Formula  Space group  System  expt.  Method  Remark  Vacuum work function [eV]
graphite (C)  P6<sub>3</sub>/mmc  sheet, 1 layer  C (graphene, P63/mmc): work function = 4.34 eV (monolayer, film)  HSE06  doubtful  4.31